Simulation summary

1. BaNbN₂ (P4/nmm, No. 129): r2SCAN (remark: the magnetic order is undecided) largest atomic magnetic moment 0.07 μ_B, saturation magnetization 0.06 T, spin polarization ratio at the Fermi energy (absolute value) 19 %
2. K₂Ba (P6₃/mmc, No. 194): r2SCAN largest atomic magnetic moment 0.12 μ_B, saturation magnetization 0.02 T, spin polarization ratio at the Fermi energy (absolute value) 7 %
3. Li₂YS₂ (P6₃/mmc, No. 194): r2SCAN+rVV10 (remark: the magnetic order is undecided) largest atomic magnetic moment 0.29 μ_B, saturation magnetization 0.12 T, spin polarization ratio at the Fermi energy (absolute value) 58 %, FM stabilisation energy against the most favourable competing order 1 meV per magnetic atom
4. Cs2Au (Fm-3m): r2SCAN largest atomic magnetic moment 0.06 μ_B, saturation magnetization 0.05 T, spin polarization ratio at the Fermi energy (absolute value) 21 %, FM stabilisation energy against the most favourable competing order 26 meV per magnetic atom
5. LiCa₃RuO₆ (R-3c, No. 167): r2SCAN largest atomic magnetic moment 1.54 μ_B, saturation magnetization 0.00 T, FM stabilisation energy against the most favourable competing order -38 meV per magnetic atom
6. Sr₂Mn₂SbAsF₂ (P4mm, No. 99): r2SCAN largest atomic magnetic moment 3.98 μ_B, saturation magnetization 0.00 T, FM stabilisation energy against the most favourable competing order -398 meV per magnetic atom
7. GdHfH4 (P4/mmm): r2SCAN largest atomic magnetic moment 6.89 μ_B, saturation magnetization 1.36 T, spin polarization ratio at the Fermi energy (absolute value) 22 %, FM stabilisation energy against the most favourable competing order 8 meV per magnetic atom
8. BaSmFe2O5 (P4/mmm): r2SCAN (remark: 4f moments left out) largest atomic magnetic moment 3.57 μ_B, saturation magnetization 0.00 T, FM stabilisation energy against the most favourable competing order -178 meV per magnetic atom
9. HgCr2O4 (Fd-3m): HSE06 largest atomic magnetic moment 2.50 μ_B, saturation magnetization 0.86 T, FM stabilisation energy against the most favourable competing order 0.0 meV per magnetic atom [experiment: ordered moment 1.74 μB (for Cr, assuming a single magnetic phase, at a low temperature, by neutron diffraction, on a polycrystal)]
10. Fe₂PdGe (P4/mmm, No. 123): r2SCAN largest atomic magnetic moment 2.97 μ_B, saturation magnetization 1.24 T, spin polarization ratio at the Fermi energy (absolute value) 31 %, FM stabilisation energy against the most favourable competing order 16 meV per magnetic atom
11. Li₉Cr₂F₁₅ (C2/m, No. 12): r2SCAN+U (remark: the magnetic order is undecided) largest atomic magnetic moment 2.40 μ_B, saturation magnetization 0.29 T, FM stabilisation energy against the most favourable competing order 0.0 meV per magnetic atom
12. Ti₃InH₃ (Pm-3n, No. 223): r2SCAN largest atomic magnetic moment 0.29 μ_B, saturation magnetization 0.25 T, spin polarization ratio at the Fermi energy (absolute value) 7 %, FM stabilisation energy against the most favourable competing order 11 meV per magnetic atom
13. Na₁₅Pb₄ (I-43d, No. 220): r2SCAN (remark: the magnetic order is undecided) largest atomic magnetic moment 0.08 μ_B, saturation magnetization 0.01 T, spin polarization ratio at the Fermi energy (absolute value) 37 %, FM stabilisation energy against the most favourable competing order 2 meV per magnetic atom
14. MnO(OH) (Pmn2₁, No. 31): r2SCAN+rVV10 largest atomic magnetic moment 3.21 μ_B, saturation magnetization 0.00 T, FM stabilisation energy against the most favourable competing order -65.7 meV per magnetic atom
15. monoclinic WO₂ (P2₁/c, No. 14): r2SCAN+U largest atomic magnetic moment 0.70 μ_B, saturation magnetization 0.00 T, FM stabilisation energy against the most favourable competing order -225 meV per magnetic atom
16. cubic perovskite YRh₃B: r2SCAN (remark: the magnetic order is undecided) largest atomic magnetic moment 0.21 μ_B, saturation magnetization 0.09 T, spin polarization ratio at the Fermi energy (absolute value) 3 %, FM stabilisation energy against the most favourable competing order 2 meV per magnetic atom
17. Li₂NiF₄ (I4/mmm, No. 139): r2SCAN largest atomic magnetic moment 1.68 μ_B, saturation magnetization 0.00 T, FM stabilisation energy against the most favourable competing order -83 meV per magnetic atom
18. LiScCoSn (F-43m, No. 216): r2SCAN largest atomic magnetic moment 1.35 μ_B, saturation magnetization 0.00 T, spin polarization ratio at the Fermi energy (absolute value) 0.0 %, FM stabilisation energy against the most favourable competing order -11.7 meV per magnetic atom
19. Na₂LiCrF₆ (Fm-3m, No. 225): r2SCAN+U largest atomic magnetic moment 2.38 μ_B, saturation magnetization 0.00 T, FM stabilisation energy against the most favourable competing order -1 meV per magnetic atom
20. Sr₂CuO₂Cl₂ (I4/mmm, No. 139): r2SCAN largest atomic magnetic moment 0.50 μ_B, saturation magnetization 0.00 T, FM stabilisation energy against the most favourable competing order -79 meV per magnetic atom [experiment: ordered moment 0.34 μB (K2NiF4 type, single crystal, for Cu, 10 K, neutron diffraction)]
21. LaNiAsN (P4/nmm): r2SCAN (remark: the magnetic order is undecided) largest atomic magnetic moment 0.46 μ_B, saturation magnetization 0.08 T, spin polarization ratio at the Fermi energy (absolute value) 38 %, FM stabilisation energy against the most favourable competing order 0.0 meV per magnetic atom
22. V2S5 (C2/m): r2SCAN (remark: the magnetic order is undecided) largest atomic magnetic moment 0.58 μ_B, saturation magnetization 0.00 T, spin polarization ratio at the Fermi energy (absolute value) 0.0 %, FM stabilisation energy against the most favourable competing order -1 meV per magnetic atom
23. Ba₂NbO₂F₄ (I4/mmm, No. 139): PBEsol (remark: the magnetic order is undecided) largest atomic magnetic moment 0.33 μ_B, saturation magnetization 0.06 T, spin polarization ratio at the Fermi energy (absolute value) 9 %, FM stabilisation energy against the most favourable competing order 0.0 meV per magnetic atom
24. KNb3S6 (P-3m1): r2SCAN (remark: the magnetic order is undecided) largest atomic magnetic moment 0.20 μ_B, saturation magnetization 0.02 T, spin polarization ratio at the Fermi energy (absolute value) 17 %, FM stabilisation energy against the most favourable competing order 4 meV per magnetic atom